Calculated properties

With HSE06@PBE, we obtain for Sn2Ge6Se5Te3 (Pm, #6) a theoretical lowest direct bandgap of 0.911 eV.

With DFT-PBE, we obtain for Sn3C5 (P-43m, #215) a formation energy of 1.2 eV per atom.

With DFT-PBE, we obtain for Pb2TiSnO6 (Fm-3m, #225) (under uniaxial strain of +2% in the [110] direction) a strain energy per atom of 1.823 meV/atom and an applied uniaxial stress (σ > 0 for tension) of 2.668 GPa.

Calculations on Mg4ZnO5 (I4/m) with HSE06@PBE yield a theoretical Eg of 5.0 eV.

Calculations on cubic aluminum phosphide with DFT (r2SCAN) yield a K0 of 91 GPa. Experiment gives it a bulk modulus of 95 GPa.

Calculations on Ca3CrGaO6 (R-3c, #167) with PBE+U yield a volume per atom of 12 Å^3/atom.

Calculations on a sheet of WSSe with HSE03 yield a theoretical Eg of 2.2 eV.

Calculations on A-type lanthana with MACE-MPA-0 (machine-learned potential) (remark: without LO-TO splitting) yield a top zone-centre optical mode of 408 cm-1. Experimentally, it has a highest zone-centre phonon of 408 cm⁻¹ (single crystal, Raman spectroscopy).

With DFT (LDA), we obtain for NaAlSSe (R3m, #160) (remark: doubtful) a hole conductivity effective mass (directional harmonic mean) of 0.883 m_e.

With MACE-MPA-0 (machine-learned potential), we obtain for InBP2 (P-4m2) a frequency of the lowest Γ-point optical mode (negative values denote imaginary frequencies) of 99.25 cm-1.

With DFT-PBE, we obtain for Au3CuSn4 (P2/m, #10) (-2.4% (010) biaxial strain) a volume per atom of 22 Å^3/atom.

With hybrid DFT (HSE06), we obtain for HfTiO4 (P-4m2) (on the lattice of HfZrO4) a theoretical Eg of 3.5 eV. Experimentally, HfTiO4 (orthorhombic, Pbcn) has an optical gap of 3.42 eV (film, as deposited, indirect allowed transition, XPS Hf:Ti 0.48:0.52, optical absorption).

Calculations on ordered MnS0.5Se0.5 (P3m1, #156) (in the Zn2SSe lattice) with BLYP yield a theoretical Eg of 0.0 eV.

Calculations on orthorhombic magnesium germanium nitride (+3% (100) biaxial strain, out-of-plane dimension fixed) with DFT (LDA) yield a theoretical lowest direct bandgap of 2.560 eV. Experimentally, MgGeN2 (Pna21) has a band gap of 4.28 eV (film, optical transmittance).

Calculations on cubic palladium diselenide (-1.5% (111) biaxial strain) with DFT-PBE yield a theoretical Eg of 0.0 eV. As measured, unstrained PdSe2 (layered pentagonal, Pbca) has a band gap of 0.5 eV (optical transmission and reflection).

Calculations on Nb2Mo5 (Fmmm, #69) with DFT-PBEsol yield a volume per atom of 16 Å^3/atom.

Calculations on ordered AlSb0.25As0.75 (P-43m, #215) (+1.5% (001) biaxial strain, out-of-plane dimension fixed) with MACE-MPA-0+D3(BJ) (machine-learned potential) yield a frequency of the lowest Γ-point optical mode (negative values denote imaginary frequencies) of 87.07 cm-1.

Calculations on ordered Sn0.5Si0.5O2 (C2221, #20) with DFT-PBE yield a theoretical lowest direct bandgap of 2.988 eV.

Calculations on ordered W0.8Mo0.2N (P-6m2, #187) (uniaxial [0001] strain of +3%, laterally clamped) with DFT-PBE yield a D(E) averaged from about 0.2 eV below to about 0.2 eV above EF of 0.586 states/eV per atom.

With MACE-MPA-0 (machine-learned potential), we obtain for PdPtSbBi (P3m1, #156) a frequency of the lowest Γ-point optical mode (negative values denote imaginary frequencies) of 62.58 cm-1.

Calculations on gold (I4/mmm, #139) with AM05 yield a D(E) averaged from about 0.2 eV below to about 0.2 eV above EF of 0.282 states/eV per atom and a mean carrier speed at the Fermi energy of 13.79 10⁵ m/s.

With PBEsol+D3(BJ), we obtain for elpasolite cesium silver antimony chloride a hole conductivity effective mass (directional harmonic mean) of 0.337 m_e.

With MACE-MPA-0 (machine-learned potential), we obtain for LaYAl2O6 (P-3m1) (remark: without LO-TO splitting) a top zone-centre optical mode of 840 cm-1.

Calculations on Nb4Pt3P8 (P-4m2, #115) (in the Nb4Ni3P8 lattice) with DFT-PBE yield a D(E) averaged from about 0.4 eV below to about 0.4 eV above EF of 0.418 states/eV per atom.